Calculations on PbBi [No. 12] (+1% uniaxial strain along [100]) with PBE yield a unit-cell parameter a of 16.09 angstrom, a unit cell dimension b of 4.737 angstrom, a unit cell dimension c of 7.371 angstrom, a D_calc of 9.872 g/cm³, a mean nearest-neighbour (NN) spacing of 3.191 angstrom and a shortest Pb–X distance (X in the first shell) of 3.142 angstrom. Calculations on moissanite-6H (SiC) with PBEsol yield a unit-cell parameter a of 3.078 angstrom, a unit cell dimension c of 15.10 angstrom, a D_calc of 3.223 g/cm³, a mean nearest-neighbour (NN) spacing of 1.885 angstrom and a d_min(Si–any atom) of 1.884 angstrom. When it is measured, a = 3.081, c = 15.117 Å (6H, 297 K, Debye-Scherrer) and the density is 3210 kg/m³, or 3.21 g/cm³ (6H, 300 K). Calculations on In2Sb2PAs3 [No. 25] with PBEsol yield a unit-cell parameter a of 5.609 angstrom, a unit cell dimension b of 8.040 angstrom, a unit cell dimension c of 4.072 angstrom, a D_calc of 6.590 g/cm³, a mean nearest-neighbour (NN) spacing of 2.728 angstrom and a shortest Sb–X distance (X in the first shell) of 2.704 angstrom. With PBE, we obtain for orthorhombic Mo2C (+1% biaxial strain in the (001) plane) a unit-cell parameter a of 4.786 angstrom, a unit cell dimension b of 6.122 angstrom, a unit cell dimension c of 5.176 angstrom, a D_calc of 8.930 g/cm³, a mean nearest-neighbour (NN) spacing of 2.094 angstrom and a shortest Mo–X distance (X in the first shell) of 2.094 angstrom. In the lab, Mo2C (Pbcn) shows a = 4.737, b = 6.032, c = 5.202 Å (powder XRD, on the paper's own axes). In the lab, unstrained Mo2C (α, Pbcn) shows a density of 8.9 g/cm³. With PBEsol, we obtain for Nb4Zn3Al6Si3 [No. 25] (+1% biaxial strain in the (010) plane) a unit-cell parameter a of 3.740 angstrom, a unit cell dimension b of 7.404 angstrom, a unit cell dimension c of 8.772 angstrom, a D_calc of 5.563 g/cm³, a mean nearest-neighbour (NN) spacing of 2.625 angstrom and a shortest Zn–X distance (X in the first shell) of 2.630 angstrom. With PBEsol, we obtain for marcasite-type RuP2 [No. 58] (-3% biaxial strain in the (100) plane) a unit-cell parameter a of 5.207 angstrom, a unit cell dimension b of 5.693 angstrom, a unit cell dimension c of 2.776 angstrom, a D_calc of 6.579 g/cm³, a mean nearest-neighbour (NN) spacing of 2.248 angstrom and a shortest Ru–X distance (X in the first shell) of 2.293 angstrom. In experiments on RuP2 (Pnnm), a = 5.117, b = 5.891, c = 2.871 Å (diffraction, on the paper's own axes). In experiments on unstrained RuP2 (loellingite, Pnnm), the density is 6.256 g/cm³ (298 K). Calculations on β′-MoO3 [P21/c] with rev-vdW-DF2 yield a unit-cell parameter a of 7.304 angstrom, a unit cell dimension b of 7.475 angstrom, a unit cell dimension c of 10.45 angstrom, a D_calc of 4.557 g/cm³, a mean nearest-neighbour (NN) spacing of 1.768 angstrom and a conventional-cell β of 132.7 degrees. Measurements on MoO3 (P21/c) find a = 7.425 Å (neutron powder diffraction, on the paper's own axes). Measurements on MoO3 (Pnma) find a density of 4.7 g/cm³ (298 K). With PBE, we obtain for NiCu [Cmmm] (at 6 GPa) a unit-cell parameter a of 2.594 angstrom, a unit cell dimension b of 4.111 angstrom, a unit cell dimension c of 4.127 angstrom, a D_calc of 9.225 g/cm³, a mean nearest-neighbour (NN) spacing of 2.431 angstrom and a shortest Ni–X distance (X in the first shell) of 2.431 angstrom. With PBEsol, we obtain for CoPd2Ni [Pmm2] a unit-cell parameter a of 2.636 angstrom, a unit cell dimension b of 3.607 angstrom, a unit cell dimension c of 5.326 angstrom, a D_calc of 10.84 g/cm³ and a mean nearest-neighbour (NN) spacing of 2.502 angstrom. With PBE, we obtain for Ge2N2O [No. 36] (+1% biaxial strain in the (100) plane) a unit-cell parameter a of 9.391 angstrom, a unit cell dimension b of 5.897 angstrom, a unit cell dimension c of 5.230 angstrom, a D_calc of 4.340 g/cm³, a mean nearest-neighbour (NN) spacing of 1.807 angstrom and a shortest Ge–X distance (X in the first shell) of 1.781 angstrom. When Ge2N2O (Cmc21) is measured, a = 9.312, b = 5.755, c = 5.105 Å (diffraction, on the paper's own axes). Calculations on CuAu-ordered InGaSb2 (-1.5% biaxial strain in the (110) plane) with PBE yield a unit-cell parameter a of 4.539 angstrom, a unit cell dimension c of 6.347 angstrom, a D_calc of 5.438 g/cm³, a mean nearest-neighbour (NN) spacing of 2.740 angstrom, a shortest In–X distance (X in the first shell) of 2.832 angstrom and a maximum distance from In to its first-shell neighbors of 2.832 angstrom. Calculations on α-MoSi2 (at 12 GPa) with PBEsol yield a unit-cell parameter a of 3.138 angstrom, a unit cell dimension c of 7.720 angstrom, a D_calc of 6.646 g/cm³, a mean nearest-neighbour (NN) spacing of 2.560 angstrom, a shortest Mo–X distance (X in the first shell) of 2.561 angstrom and a maximum distance from Mo to its first-shell neighbors of 2.580 angstrom. Experimentally, MoSi2 (C11b, I4/mmm) at ambient pressure has a = 3.2, c = 7.86 Å. Experimentally, MoSi2 (I4/mmm) at ambient pressure has a density of 6.2 g/cm³ (ceramic, true density). With PBEsol, we obtain for HfTiCr2N4 [No. 10] a unit-cell parameter a of 4.986 angstrom, a unit cell dimension b of 3.055 angstrom, a unit cell dimension c of 5.275 angstrom, a D_calc of 8.536 g/cm³, a mean nearest-neighbour (NN) spacing of 2.084 angstrom and a conventional-cell β of 110.7 degrees. With PBE, we obtain for FeMoAs2 [No. 31] (-4.5% biaxial strain in the (100) plane) a unit-cell parameter a of 3.550 angstrom, a unit cell dimension b of 5.548 angstrom, a unit cell dimension c of 6.058 angstrom, a D_calc of 8.395 g/cm³, a mean nearest-neighbour (NN) spacing of 2.439 angstrom and a shortest Mo–X distance (X in the first shell) of 2.413 angstrom. Calculations on ZrS2 [No. 225] with PBEsol yield a unit-cell parameter a of 6.183 angstrom, a D_calc of 4.365 g/cm³ and a mean nearest-neighbour (NN) spacing of 2.677 angstrom. In the lab, ZrS2 (hexagonal, P-3m1) shows a density of 3.82 g/cm³ (298 K). Calculations on MnFe2Pt [No. 25] (-1.5% uniaxial strain along [010]) with PBE yield a unit-cell parameter a of 3.167 angstrom, a unit cell dimension b of 4.103 angstrom, a unit cell dimension c of 8.250 angstrom, a D_calc of 11.21 g/cm³, a mean nearest-neighbour (NN) spacing of 2.568 angstrom and a shortest Fe–X distance (X in the first shell) of 2.524 angstrom. With PBE+U, we obtain for Sr3V2O5F2 [No. 139] a unit-cell parameter a of 3.975 angstrom and a unit cell dimension c of 21.38 angstrom. With r²SCAN, we obtain for Mg2PdIn [F-43m] a unit-cell parameter a of 6.630 angstrom, a D_calc of 6.149 g/cm³ and a mean nearest-neighbour (NN) spacing of 2.871 angstrom. With PBEsol, we obtain for LaRu3SiSb [No. 187] (+0.8% uniaxial strain along [1-100]) a unit-cell parameter a of 5.775 angstrom, a unit cell dimension c of 3.785 angstrom, a D_calc of 9.039 g/cm³, a mean nearest-neighbour (NN) spacing of 2.618 angstrom, a shortest Si–X distance (X in the first shell) of 2.450 angstrom and a maximum distance from Si to its first-shell neighbors of 2.460 angstrom. Calculations on InI [No. 63] (at 1.5 GPa) with r²SCAN yield a unit-cell parameter a of 4.799 angstrom, a unit cell dimension b of 12.53 angstrom, a unit cell dimension c of 4.659 angstrom, a D_calc of 5.729 g/cm³, a mean nearest-neighbour (NN) spacing of 3.197 angstrom and a shortest I–X distance (X in the first shell) of 3.197 angstrom. Experiment gives InI (Cmcm) a = 4.75, b = 12.76, c = 4.91 Å (diffraction, on the paper's own axes). Experiment gives InI (orthorhombic, Cmcm) at ambient pressure a density of 5.31 g/cm³ (298 K). With PBEsol, we obtain for BaSr2Ti3O9 [Cmmm] (+2% biaxial strain in the (001) plane) a unit-cell parameter a of 5.669 angstrom, a unit cell dimension b of 16.98 angstrom, a unit cell dimension c of 3.880 angstrom, a D_calc of 5.335 g/cm³, a mean nearest-neighbour (NN) spacing of 2.132 angstrom and a shortest Ba–X distance (X in the first shell) of 2.817 angstrom. With PBE, we obtain for ScSbO4 [No. 65] a unit-cell parameter a of 6.667 angstrom, a unit cell dimension b of 6.975 angstrom, a unit cell dimension c of 3.166 angstrom, a D_calc of 5.205 g/cm³, a mean nearest-neighbour (NN) spacing of 2.020 angstrom and a shortest O–X distance (X in the first shell) of 1.976 angstrom. With PBE, we obtain for Dy4MnSe7 [No. 8] a unit-cell parameter a of 13.11 angstrom, a unit cell dimension b of 3.971 angstrom, a unit cell dimension c of 12.03 angstrom and a conventional-cell β of 105.4 degrees. Calculations on Li2TaNbO6 [R3] with PBEsol yield a unit-cell parameter a of 5.138 angstrom, a unit cell dimension c of 13.79 angstrom, a D_calc of 6.062 g/cm³, a mean nearest-neighbour (NN) spacing of 1.932 angstrom, a shortest Nb–X distance (X in the first shell) of 1.898 angstrom and a maximum distance from Nb to its first-shell neighbors of 2.085 angstrom. With PBE+U, we obtain for Ca6Cr5O15 [No. 1] a unit-cell parameter a of 6.835 angstrom, a unit cell dimension b of 6.855 angstrom and a unit cell dimension c of 6.877 angstrom. Calculations on Zn2SeTe [P3m1] (-0.5% biaxial strain in the (11-20) plane) with PBEsol yield a unit-cell parameter a of 4.116 angstrom, a unit cell dimension c of 6.749 angstrom, a D_calc of 5.632 g/cm³, a mean nearest-neighbour (NN) spacing of 2.481 angstrom, a shortest Zn–X distance (X in the first shell) of 2.432 angstrom and a maximum distance from Zn to its first-shell neighbors of 2.616 angstrom. Calculations on IrPt2Ni5Si8 [No. 6] (+1.2% biaxial strain in the (001) plane) with PBEsol yield a unit-cell parameter a of 7.886 angstrom, a unit cell dimension b of 3.452 angstrom, a unit cell dimension c of 7.733 angstrom, a D_calc of 8.717 g/cm³, a mean nearest-neighbour (NN) spacing of 2.309 angstrom and a shortest Ni–X distance (X in the first shell) of 2.240 angstrom. Calculations on PtCuSn2 [No. 164] with PBE yield a unit-cell parameter a of 4.195 angstrom, a unit cell dimension c of 5.296 angstrom, a D_calc of 10.21 g/cm³ and a mean nearest-neighbour (NN) spacing of 2.704 angstrom. Calculations on Hf2SSe3 [No. 156] (-0.5% biaxial strain in the (0001) plane) with PBE+D3(BJ) yield a unit-cell parameter a of 3.673 angstrom, a unit cell dimension c of 12.04 angstrom, a D_calc of 7.388 g/cm³, a mean nearest-neighbour (NN) spacing of 2.623 angstrom, a shortest Hf–X distance (X in the first shell) of 2.541 angstrom and a maximum distance from Hf to its first-shell neighbors of 2.674 angstrom. With PBE, we obtain for KLiH2O2 [Amm2] a unit-cell parameter a of 3.746 angstrom, a unit cell dimension b of 3.820 angstrom, a unit cell dimension c of 10.75 angstrom, a D_calc of 1.728 g/cm³ and a mean nearest-neighbour (NN) spacing of 1.368 angstrom. Calculations on RuCoPdNi [No. 47] (+1.5% biaxial strain in the (001) plane) with PBE yield a unit-cell parameter a of 3.590 angstrom, a unit cell dimension b of 3.831 angstrom, a unit cell dimension c of 3.831 angstrom, a D_calc of 10.24 g/cm³, a mean nearest-neighbour (NN) spacing of 2.625 angstrom and a shortest Ni–X distance (X in the first shell) of 2.625 angstrom. Calculations on MgCu2-type ZrW2 (+1.2% uniaxial strain along [111]) with PBEsol yield a unit-cell parameter a of 7.589 angstrom, a D_calc of 13.95 g/cm³, a mean nearest-neighbour (NN) spacing of 2.828 angstrom, a shortest W–X distance (X in the first shell) of 2.669 angstrom, a maximum distance from W to its first-shell neighbors of 2.697 angstrom and a mean ε_trans of -0.360 %. In the lab, unstrained ZrW2 (C15, Fd-3m) shows a = 7.621 Å. In the lab, unstrained ZrW2 (Cu2Mg type, Fd-3m) shows a density of 14.31 g/cm³.